Hf2N (space group P4_2/mnm) (4 GPa) was studied in GGA-PBEsol, where its mean atomic volume equals 14.7 Å³ per atom.
Within r2SCAN+D3(BJ), wurtzite GaAs is found to have a mean atomic volume of 22.6 Å³ per atom. Experiment gives GaAs (F-43m) a volume of 22.59 Å³/atom (diffraction).